DFT results

According to r2SCAN, a neutral Si-on-Ni antisite defect (site 3 of 4) in TaNi9Si2 (P4/mmm, no. 123) (supercell size: 48 atoms, reference: pure elements) has an energy of formation of 0.6 eV.
According to r2SCAN, CdSc2In (C2/m, no. 12) has a cell parameter a of 7.061 Å, a b-axis lattice constant of 7.080 Å, a c-axis length of 3.531 Å, a mass density of 5.967 g/cc, an avg. NN distance r_NN of 3.059 Å and an average bond length from Cd to its 12 closest atoms of 3.217 Å.
At the r²SCAN+D3(BJ)-ATM level, HfZrPt2GaBi (I-4, no. 82) shows a reciprocal of the direction-averaged inverse hole effective mass of 0.396 m_e and a mixing enthalpy with respect to I-42d Zr2Pt2GaBi and I-42d Hf2Pt2GaBi of -0.374 meV/atom.
At the r²SCAN+rVV10 level, Co substituting for Mn in Mn2Al (I4/mmm) (1 in 18) shows an electronic density of states near the Fermi level (within about 0.4 eV) of 0.804 states/eV per atom.
At the TM level, a (10-10)-oriented Mg3IrCu2 surface (P-3m1, no. 164) (3.8-Å-thick slab) shows an E_vac − E_F of 3.1 eV.
At the PBEsol level, the (11-20) surface of ZnMoF6 (R-3) (7.8 Å film) shows a total magnetic moment per atom of 0.2 μB/atom.
According to PBEsol, Fe on the Ge site in Cu2CdGeSe2Te2 (C2, no. 5) (substituted fraction x = 1/4) (remark: doubtful: the moment doesn't fit the electron count, so bands are partly filled on this k-mesh) has a theoretical energy of the lowest unoccupied state relative to the highest occupied state of 0.000 eV.
At the PBEsol level, a (100)-oriented Hg2As3Br surface (C2/c, no. 15) (8.0-Å-thick slab) shows an electron affinity χ of 3.9 eV.
At the r2SCAN level, Pd on the Ru site (site 3 of 4) in Ti2NbRu3 (P4/mmm, no. 123) (16.7% Pd-doped) shows an electronic density of states near the Fermi level (within about 0.4 eV) of 0.832 states/eV per atom.
At the r2SCAN level, the (11-20) surface of V4GeSiN2 (P-6m2) (5.9 Å film) shows an avg. NN distance r_NN of 2.073 Å, a z_max − z_min of the slab's atomic positions of 4.829 Å and a minimum distance between any two atoms of 1.872 Å.
According to SevenNet-l3i5 (machine-learned potential), CdSnZnO3 (P21/m, no. 11) has a cell volume per atom of 15 A^3/atom.
According to MACE-MPA-0 (machine-learned potential), the (010) surface of Cs4RuO4 (C2/m) (9.9 Å film) has a surface energy γ of 0.4 J m⁻².
According to HISS, a (0001)-oriented Ag6Al surface (R-3, no. 148) (9.3-Å-thick slab) has an E_vac − E_F of 4.5 eV.
According to PBEsol, a (101)-oriented NaFeP surface (P4/nmm, no. 129) (9.8-Å-thick slab) has an avg. NN distance r_NN of 2.389 Å, a z_max − z_min of the slab's atomic positions of 9.082 Å and a minimum distance between any two atoms of 2.124 Å.
At the r2SCAN level, a (100)-oriented TaNb2CrN2 surface (P4/nmm, no. 129) (6.1-Å-thick slab) shows an electronic density of states near the Fermi level (within about 0.2 eV) of 0.752 states/eV per atom.
According to HSE06, Cl substituting for O (site 3 of 3) in Ba4AgAuO6 (Cmcm) (1 in 12) has a theoretical widest DOS gap near the Fermi level E_F of 2.288 eV, a theoretical energy of the lowest unoccupied state relative to the highest occupied state of 0.000 eV, a net magnetic moment of the simulation cell (spin only) of 1 μB and a largest single-site spin moment (m_max) of 0.226 μB.
At the r2SCAN level, a neutral In-site vacancy (site 2 of 2) in cadmium indium selenide (I-42m, no. 121) (supercell size: 28 atoms, reference: pure elements) shows an energy of formation of 4.2 eV.
According to LDA, Ti2PtNi2 (P4/mbm) (remark: doubtful: it includes the strain energy of another functional's geometry) has a formation enthalpy of -0.7 eV per atom.
At the PBEsol level, Ca on the Sc site (site 1 of 2) in YSc3Sb4 (Cmmm, no. 65) (substituted fraction x = 1/12) shows a ΔE_sub of 0.6 eV.
At the SOGGA level, wurtzite-stannite CZGeS shows a theoretical widest DOS gap near the Fermi level E_F of 0.623 eV and a theoretical energy of the lowest unoccupied state relative to the highest occupied state of 0.623 eV. Experimentally, Cu2ZnGeS4 (Pmn21) has a band gap of 2.02 eV (300 K, polarized absorption).
At the PET-MAD-S 1.6 (machine-learned potential) level, Sc3SiSe (P21/m, no. 11) shows a formation enthalpy of -1.1 eV per atom.
At the PBEsol level, Br substituting for O in rutile VO2 (P42/mnm) (1 in 16) shows an electronic density of states near the Fermi level (within about 0.4 eV) of 0.526 states/eV per atom, a spin polarisation in the vicinity of the Fermi level of 59.71 %, a net magnetic moment of the simulation cell (spin only) of 6.995 μB and a largest single-site spin moment (m_max) of 1.140 μB.
According to r2SCAN, B on the Sn site in cubic barium metastannate (Pm-3m, no. 221) (substituted fraction x = 1/8) has a ΔE_sub of 2.2 eV.
According to PBEsol, CaLa2Ni4Ga2 (C2/m, no. 12) has a cell parameter a of 10.17 Å, a b-axis lattice constant of 4.131 Å, a c-axis length of 8.119 Å, a mass density of 6.826 g/cc, an avg. NN distance r_NN of 2.553 Å and a ∠(a, c) of the conventional cell of 99.34 degrees.
At the PBEsol level, the (110) surface of LiPF6 (Fm-3m) (12.9 Å film) shows an E_vac − E_VBM of 9.2 eV.
According to r²SCAN+SOC, As on the Sb site (site 4 of 6) in In5AlSb6 (P3m1, no. 156) (substituted fraction x = 1/18) (remark: doubtful: it includes the strain energy of another functional's geometry) has a ΔE_sub of -0.1 eV.
At the r2SCAN level, Ca2Zn7Ga (P-4m2, no. 115) shows a formation enthalpy of -0.3 eV per atom.
At the HSE06 level, a neutral Sc-site vacancy (site 1 of 3) in Sc5SbBi4 (Immm, no. 71) (periodic cell with 30 atoms) shows an electronic density of states near the Fermi level (within about 0.4 eV) of 0.240 states/eV per atom.
According to r²SCAN+SOC, a (110)-oriented Mg3HfAu4 surface (P4/mmm, no. 123) (11.4-Å-thick slab) (remark: doubtful: it includes the strain energy of another functional's geometry) has a surface energy γ of 1.1 J m⁻².
According to PBEsol, Ba on the La site in LaCoH6 (R-3m, no. 166) (substituted fraction x = 1/4) has a ΔE_sub of 2.8 eV.
At the OFR2 level, Si on the Ti site in MoSi2-type Ti2Pd (substituted fraction x = 1/18) (remark: doubtful: it includes the strain energy of another functional's geometry) shows a ΔE_sub of -0.4 eV.
At the r2SCAN level, a (100)-oriented Co2NiAl5 surface (I4mm, no. 107) (4.0-Å-thick slab) shows an electronic density of states near the Fermi level (within about 0.2 eV) of 0.607 states/eV per atom.